Q: What does SevenNet-0 (machine-learned potential) give for monoclinic Cs2SnHg2Te4 [#12]?
A: The volume is 39.7 Å³/atom.

Task: estimate the r2SCAN+D3(BJ) result for trigonal Y2Pt4InGa [#164].
Answer: volume 19.2 Å³/atom

Q: What does CHGNet 0.3.0 (machine-learned potential) give for hexagonal PuCl3 [#176]?
A: The volume is 26.0 Å³/atom.
As measured, PuCl3 (P63/m) has a volume of 24.99 Å³/atom (diffraction).

Q: What does PET-OMAD-S (machine-learned potential) give for orthorhombic Zr3CuN [#63]?
A: The volume is 16.1 Å³/atom.

Task: estimate the EAM (force field) result for cubic MgZrCo2 [#225].
Answer: volume 16.0 Å³/atom

Task: estimate the r2SCAN meta-GGA result for trigonal BaGaSnH [#156].
Answer: volume 24.3 Å³/atom

Task: estimate the PET-OMat-S (machine-learned potential) result for monoclinic In3Ga4AlAs8 [#6].
Answer: volume 25.9 Å³/atom

Task: estimate the DFT (PBEsol) result for CoNi2CuPt [C2].
Answer: volume 11.6 Å³/atom

Task: estimate the r2SCAN+SOC result for tetragonal Hf2MoSi2 [#127].
Answer: volume 16.6 Å³/atom

Q: What does DFT (PBEsol) give for orthorhombic SrMg2CrN4 [#31]?
A: The volume is 13.5 Å³/atom.

Q: What does PET-OMat-S (machine-learned potential) give for tetragonal In2TeS4 [#87]?
A: The volume is 28.2 Å³/atom.

Q: What does BEEF-vdW give for tetragonal Ti2PdGe2 [#127]?
A: The volume is 16.1 Å³/atom.